Formula	Symmetry	System	Theory	Remark	Result	measured
W3MoO12	Pmm2	+1.5% uniaxial strain along [001]	HSE06@PBE	-	calculated band gap 2.00 eV	-
TiMoCN	R3m	-	PET-MAD-S 1.6 (machine-learned potential)	-	second-order elastic constant C44 167.2 GPa; VRH Poisson's ratio 0.298; longitudinal wave speed c_L in a polycrystal 7.985 km s⁻¹; transverse elastic wave velocity in the polycrystal 4.280 km s⁻¹; elastic Debye temperature θ_D 660.2 K	-
Al₃P₂As	Imm2	-	PBEsol	-	hole effective mass m_h* harmonically averaged over directions 0.308 m_0; G_VRH 43.60 GPa; isotropic Young's modulus in the Voigt–Reuss–Hill (VRH) scheme 111.1 GPa	-
jacutingaite-type HgPd₂Se₃	-	-	PET-OMat-S (machine-learned potential)	-	softest optical mode frequency at q = 0 (negative if unstable) 50.71 cm^-1	-
Fe2Co3Ni3	Fmmm	-	PET-OMat-S (machine-learned potential)	-	ΔH_f -0.05 eV per atom	-
Al₄Cu₂NiPt	Pmm2	+6.75% shear strain between [001] and [010]	PBE	-	average nearest-neighbor distance 2.549 Å; shortest Pt nearest-neighbour distance 2.588 Å; longest Pt–neighbour distance in the first coordination sphere 3.151 Å	-
Sr₃B₂Mn₃O₁₂	P-62m	-	PBE+U	-	a-axis length 8.553 Å; length of lattice vector c 3.772 Å	-
ZrHf₃CN₃	Pm	-	rev-vdW-DF2	doubtful: it includes the strain energy of another functional's geometry	ΔH_f -1.71 eV per atom	-
AgTe₃	Im-3m	-1.5% uniaxial strain along [111]	LDA	-	average volume per atom 26.7 Å3/atom	unstrained AgTe3 (R3m): volume 28.44 Å³/atom (diffraction)
ZrHfSiGe	Pm	-1% biaxial strain in the (001) plane	WC	-	density of electronic states g(E) within roughly 0.2 eV on either side of the Fermi level 0.306 states/eV per atom	-
AlGa₂As₃	P3m1	-	LDA	doubtful	average ε_∞ 12.72	-
AlB₇P₈	P-6m2	-	rev-vdW-DF2	-	electron effective mass 0.38 m_0	-